ordered CsCuTe0.75Se0.25 in Cm by DFT (PBEsol) → volume per atom 39.2 Å³ per atom
ZrSnS4 in I-4 by PET-OMat-S (machine-learned potential) → Hill shear modulus 5.97 GPa, E_Hill 14.78 GPa, elastic stiffness constant C11 15.16 GPa, elastic stiffness constant C12 1.67 GPa, elastic stiffness constant C13 9.67 GPa, elastic stiffness constant C33 21.94 GPa
ordered CuAlSe0.5S1.5 in C2, ε_[010] = -1%, uniaxial by SOGGA → strain energy Es 0.362 meV atom⁻¹, σ_uniaxial (tensile > 0) -0.578 GPa
ordered Hg0.25Zn0.75Se0.5Te0.5 in Cm by HSE06 hybrid DFT (remark: without LO-TO splitting) → highest-frequency Γ mode without LO–TO splitting 207 1/cm
Co2HfGa in P4/mmm, -3% biaxial strain in the (001) plane by r2SCAN meta-GGA → DOS within ~0.2 eV of EF 0.459 states/eV per atom, average band velocity magnitude at EF 3.995 10⁵ m/s, strain energy Es 20.00 meV atom⁻¹, direction-averaged in-plane stress σip (positive for tension) -8.844 GPa
CuHg2GaSe4 in I-42m by DFT-LDA → volume per atom 24.3 Å³ per atom
low-pressure Mg3BN3, at 8 gigapascals by r2SCAN meta-GGA → volume per atom 11.6 Å³ per atom; vs measured: Mg3BN3 (P63/mmc) at ambient pressure: volume = 12.46 Å³/atom (diffraction)
Zn3TeN4 in I-42m by PET-OMat-S (machine-learned potential) → Hill shear modulus 68.66 GPa, E_Hill 175.0 GPa, elastic stiffness constant C11 181.8 GPa, elastic stiffness constant C12 101.5 GPa, elastic stiffness constant C13 102.8 GPa, elastic stiffness constant C33 186.3 GPa